{"formula": "rhombohedral MnCo₃Si₄", "sg": "R3, No. 146", "xc": "DFT (r2SCAN)", "formation energy [eV/atom]": -0.41}
{"formula": "monoclinic ZrNb₅C₅", "sg": "Cm, No. 8", "xc": "DFT (r2SCAN)", "density [g/cm³]": 7.42, "energy above competing phases [meV/atom]": -7, "cohesive energy [eV/atom]": 7.65, "states at Fermi level [per eV per atom]": 0.29}
{"formula": "triclinic Ca₇Zn₂₄SnO₃₂", "sg": "P1, No. 1", "case": "(11̄1) surface", "xc": "DFT (r2SCAN)", "surface energy [J/m2]": 0.73}
{"formula": "BiMgSe2I", "sg": "C2/m", "xc": "DFT (r2SCAN)", "volume [Å³/atom]": 28.7}
{"formula": "monoclinic YNbO₄", "xc": "hybrid DFT (HSE06)", "calculated least direct gap [eV]": 5.37, "calculated band gap with spin-orbit coupling [eV]": 5.21, "experiment": "band gap = 4.4 eV (transmittance), band gap = 4.55 eV (monoclinic fergusonite, powder, UV-vis diffuse reflectance)"}
{"formula": "Ag16Cu8RuP7Se32", "sg": "P1", "xc": "DFT (r2SCAN)", "density [g/cm³]": 5.75, "energy above competing phases [meV/atom]": 36, "cohesive energy [eV/atom]": 3.10}
{"formula": "orthorhombic Rb₃AuPb₄", "sg": "Pmmn, No. 59", "xc": "DFT (r2SCAN)", "energy of the cheapest swap of two unlike atoms [eV]": 1.20}
{"formula": "G-phase Zr₆Ni₁₆Ge₇", "xc": "DFT (r2SCAN)", "density [g/cm³]": 8.56, "energy above competing phases [meV/atom]": -29, "cohesive energy [eV/atom]": 5.28, "states at Fermi level [per eV per atom]": 0.58}
{"formula": "orthorhombic Th₂ZnGa₃", "sg": "Fmmm, No. 69", "xc": "r²SCAN+rVV10", "bulk modulus [GPa]": 102}
{"formula": "monoclinic Ni₂V₄O₉", "sg": "Cc, No. 9", "xc": "r²SCAN+U", "calculated band gap once filled with Li [eV]": 0.31}
{"formula": "Th2Zr3Ge4", "sg": "P21/c", "xc": "DFT (r2SCAN)", "shear modulus [GPa]": 69, "Young's modulus [GPa]": 172}
{"formula": "tetragonal UAuSb₂", "sg": "P4/nmm, No. 129", "xc": "r²SCAN+rVV10", "remark": "the magnetic order is undecided", "net magnetic moment [μB/atom]": 0.66, "experiment": "saturation moment per atom = 0.2 μB (1.9 K, spontaneous magnetization)"}